formula	space group	system	theory	remark	result	lab value
Mg4ZnO5	Immm	(010) surface, 8.4 Å film	HSE06@PBE	-	computed direct gap E_g,dir 4.496 eV	-
Ce3ZrO8	No. 221	-	SevenNet-l3i5 (machine-learned potential)	doubtful: the cell and its end members may not have kept one structure	formation energy referenced to the Fm-3m phases of CeO2 and ZrO2 15.56 meV atom⁻¹	-
CsCNS	No. 62	point defect B_C, doped with 25% boron	GGA-PBEsol	-	total spin moment per cell 1 μ_B; maximum atom-resolved spin moment 0.361 μ_B	-
1T-SnSe2	No. 164	-	rev-vdW-DF2	-	computed E_g 0.26 eV	band gap = 1.0 eV (CdI2 type (C6), indirect)
TaAl3	-	film with its surfaces parallel to the (100) planes, with a thickness of about 8 Å	PBEsol+SOC	-	density of states N(E) averaged over approximately E_F ± 0.2 eV 0.524 states/eV per atom	-
α-cristobalite SiO2	No. 92	(001) slab, slab thickness = 15.8 Å	r²SCAN	-	ionization energy 8.34 eV	SiO2 (amorphous): ionisation energy = 9.4 eV
CsCl-type CoSi	-	-	GGA-PBE	-	lattice constant a 2.785 Å	-
ordered Ge0.125Si0.875C	No. 160	point defect N_C (site 2 of 8), doped with 4.17% nitrogen	r2SCAN+D3(BJ)	doubtful	total spin moment per cell 0.365 μ_B; maximum atom-resolved spin moment 0.020 μ_B	-
zinc blende Si0.5Ge0.5	-	neutral point defect H_i, Ge-rich environment, 54 atoms per supercell	r²SCAN	doubtful: it includes the strain energy of another functional's geometry	defect formation energy 1.57 eV	-
GeSiN2O	No. 4	(100) slab, slab thickness = 9.6 Å	WC	doubtful: it includes the strain energy of another functional's geometry	surface energy 1.73 J/m²	-
HfZrVTiO8	No. 35	-	PET-OMat-S (machine-learned potential)	-	volume 11.7 Å3/atom	-
Cd2HgS2Se	P3m1	(11-20) surface, 8.6 Å film	HSE06@PBE	-	computed direct gap E_g,dir 1.969 eV	-
cubic AlP	-	(110) slab, slab thickness = 9.7 Å	GGA-PBEsol	-	conduction band minimum below the vacuum level 4.83 eV	-
ordered In0.8Ga0.2Sb	No. 44	(100) slab, slab thickness = 4.6 Å	GGA-PBEsol	-	conduction band minimum below the vacuum level 3.79 eV	-
3R-MoSe2	No. 160	2D sheet, 3-layer slab	HSE06@PBE	-	computed E_g 1.38 eV	MoSe2 (R3m): optical gap = 1.54 eV (nanostructure, 1 layer, photoluminescence)
ordered Al0.5Ga0.5P	No. 115	-	PBE+D3(BJ)	-	highest Γ-point phonon frequency of the simulation cell 448.2 cm⁻¹	-